We ran r²SCAN on the cesium silver fluoride CsAg₂F₇ (Pbcn) and found that its heat of formation is -1.59 eV atom⁻¹. When Zr₂CrPd₃ intermetallic (P3̄m1) is calculated with PBE, the heat of formation is -0.46 eV atom⁻¹. When IrSeI (P3m1) is calculated with optB86b-vdW, the ρ_calc is 9.14 g/cm^3 and the energy above the lowest-energy combination of other phases is 110 meV atom⁻¹. We ran r²SCAN+rVV10 on RbCr₂SbTe₂ (P6̄m2) and found that its atomic volume is 27.4 Å³ per atom. We ran r²SCAN on the thallium gadolinium selenide TlGdSe₂ (R3̄m) and found that its atomic volume is 29.7 Å³ per atom. When the magnesium indium sulfide MgIn₂S₄ (I4̄) is calculated with PBE, the heat of formation is -0.81 eV atom⁻¹. When the barium iron ruthenium oxide Ba₃FeRuO₇ (I4mm) is calculated with HSE06, the Eg^HSE06 is 0.00 eV. We ran r²SCAN+rVV10 on the lithium gallium phosphide Li₃GaP₂ (P4̄m2) and found that its ρ_calc is 2.66 g/cm^3 and its E_coh is 3.21 eV atom⁻¹. Experiment gives Li3GaP2 (fluorite type) a density of 2.48 g/cm³. When TbMnWO6 (P1) is calculated with r²SCAN+U (remark: 4f moments left out), the maximum atomic magnetic moment μ_max is 3.31 μB, the magnetization is 0.00 T and the ferromagnetic stabilization energy relative to the lowest competing magnetic order is -3 meV per magnetic atom. When scheelite-type RbIO₄ is calculated with HSE06, the calculated Eg is 4.34 eV. We ran r²SCAN+U+rVV10 on Sr2MnGaO5 (Ima2) and found that its magnetization M is 0.00 μ_B/atom. When 1T-TiTe₂ (P3̄m1) is calculated with PBE, the ρ_calc is 5.87 g/cm^3, the energy above the lowest-energy combination of other phases is -27 meV atom⁻¹, the E_coh is 4.07 eV atom⁻¹ and the electronic DOS g(EF) is 0.50 per eV per atom. In the lab, it shows a density of 6.34 g/cm³ (hexagonal) and a cohesive energy of 3.84 eV per atom (heats of formation). We ran r²SCAN on TiCd intermetallic (P4/mmm) and found that its G-modulus is 48 GPa and its Young's modulus E is 124 GPa. When the potassium vanadium fluoride KV₂F₆ (Fm3̄m) is calculated with r²SCAN, the heat of formation is -3.21 eV atom⁻¹. When CsRbCr2Cl6 (P4/mmm) is calculated with r²SCAN+rVV10, the maximum atomic magnetic moment μ_max is 3.54 μB, the magnetization is 0.38 T, the magnitude of the spin polarization at the Fermi level is 100 % and the ferromagnetic stabilization energy relative to the lowest competing magnetic order is 48 meV per magnetic atom. We ran r²SCAN on the strontium scandium aluminum phosphide Sr₃ScAlP₄ (C2) and found that its heat of formation is -1.30 eV atom⁻¹. We ran r²SCAN on Sc3Au4Zn2 (Amm2) and found that its heat of formation is -0.71 eV atom⁻¹. We ran PET-OMAD, Reuss's bound at 300 K (on a structure that the potential relaxed and DFT didn't) on the hafnium nickel iridium silicide Hf₆Ni₈Ir₈Si₇ (Fm3̄m) and found that its Reuss bulk modulus at 300 K from a machine-learning interatomic potential is 209 GPa. We ran RPBE on W4MoC5 (P-6m2) (compare: mixture) and found that its RPBE equilibrium volume is 10.62 Å³ per atom and its E_form (GGA-RPBE) is -0.097 eV atom⁻¹. We ran r²SCAN+D4 on GaOBr (Pca21) and found that its atomic volume is 21.3 Å³ per atom. We ran r²SCAN+rVV10 on K₂LuTe₂Cl (P6₃/mmc) and found that its atomic volume is 32.9 Å³ per atom. When the indium aluminum selenide InAlSe₃ (R3m) is calculated with r²SCAN+rVV10, the ρ_calc is 4.97 g/cm^3, the energy above the lowest-energy combination of other phases is 30 meV atom⁻¹ and the E_coh is 3.72 eV atom⁻¹. When HfGeTe₄ (Pmn2₁) is calculated with r²SCAN+rVV10, the atomic volume is 31.4 Å³ per atom. As measured, HfGeTe4 (Cmc21) has a volume of 29.03 Å³/atom (290 K, diffraction). When YCo₂In intermetallic (Pmma) is calculated with r²SCAN, the calculated Eg is 0.00 eV. We ran r²SCAN+U on the barium iron tantalum oxide Ba₂FeTaO₆ (Fm3̄m) and found that its calculated Eg is 2.52 eV. When the lanthanum gold oxide LaAuO₃ (C2/c) is calculated with HSE06, the calculated lowest direct bandgap is 3.23 eV, the ρ_calc is 8.54 g/cm^3 and the energy above the lowest-energy combination of other phases is 43 meV atom⁻¹. We ran r²SCAN on LiCo2VS4 (Fmm2) and found that its maximum atomic magnetic moment μ_max is 1.73 μB, its magnetization is 0.00 T and its ferromagnetic stabilization energy relative to the lowest competing magnetic order is -12 meV per magnetic atom. We ran r²SCAN on VMoRe₂ intermetallic (Fm3̄m) and found that its ρ_calc is 14.81 g/cm^3, its energy above the lowest-energy combination of other phases is 46 meV atom⁻¹, its E_coh is 6.53 eV atom⁻¹ and its electronic DOS g(EF) is 0.79 per eV per atom. We ran r²SCAN on L21 Co₂TiGa and found that its ρ_calc is 7.94 g/cm^3, its E_coh is 4.75 eV atom⁻¹ and its electronic DOS g(EF) is 0.257 per eV per atom. When Co(BF₄)F (C2/c) is calculated with r²SCAN+U, the ρ_calc is 3.06 g/cm^3 and the energy above the lowest-energy combination of other phases is -19 meV atom⁻¹. We ran r²SCAN on La₂Fe₅Co₉Zn₃ intermetallic (R3m) and found that its calculated Eg is 0.00 eV. When Cs₂PdI₅Br (Fmm2) is calculated with r²SCAN+rVV10, the magnetization M is 0.00 μ_B/atom.